Simulation summary

SrGe2Sb2 (R-3m) / DFT-r2SCAN / formation enthalpy -0.32 eV/atom
SnMoSe4 (C2/m) / r²SCAN+rVV10 / atomic volume 24.6 Å³/atom
BaNiF6 (R-3m), +1.5% biaxial strain in the (0001) plane / DFT-PBEsol / E_strained − E_unstrained 1.072 meV/atom / avg. in-plane stress (+ = tension) 1.403 GPa
Ga2As2Se3Te3 (P2/m) / DFT (LDA) / formation enthalpy -0.17 eV/atom
87R-silicon carbide, uniaxial [1-100] strain of -1.5% / DFT-r2SCAN / atomic volume 10.2 Å³/atom; vs experimental value: unstrained SiC (R3m): volume = 10.36 Å³/atom (diffraction)
U2OsC2 (I4/mmm) / DFT-r2SCAN / D(E) averaged from about 0.2 eV below to about 0.2 eV above EF 0.726 states/eV per atom / highest spin magnetic moment among all atomic sites 0.866 μB
Cd6Zn4SeSTe8 (P1), -1% biaxial strain parallel to (001) / DFT-PBEsol / theoretical Eg (direct) 0.703 eV
iron aluminum boride Fe3AlB4 (Pmmm) / DFT-PBEsol / D(E) averaged from about 0.2 eV below to about 0.2 eV above EF 0.539 states/eV per atom / spin polarisation near the Fermi level -35.53 % / highest spin magnetic moment among all atomic sites 1.145 μB / magnetocrystalline anisotropy per atom (positive favours an easy axis over an easy plane) 0.016 meV/atom / uniaxial magnetocrystalline anisotropy constant Ku (positive for easy axis) 0.320 MJ/m³ / mL (most magnetic element) 0.002 μB
Pd5Ga intermetallic (Pmmn) / WC / theoretical energy band gap 0.00 eV
TiAgAl3 intermetallic (P3m1) / DFT-HSE06 (remark: doubtful: it includes the strain energy of another functional's geometry) / formation enthalpy -0.02 eV/atom
lutetium tantalum selenide LuTaSe4 (P2/c), shear strain of +5.4% between the [001] and [010] directions / DFT-HSE06 / theoretical energy band gap 1.21 eV
PbSnSSe (Pmmn) / DFT-PBEsol / D_calc 7.017 g/cm^3 / avg. NN distance rNN 2.901 Å / cell parameter a 4.162 Å / cell length b 5.948 Å / c 8.355 Å / average Pb-site bond length (6 nearest neighbors) 2.987 Å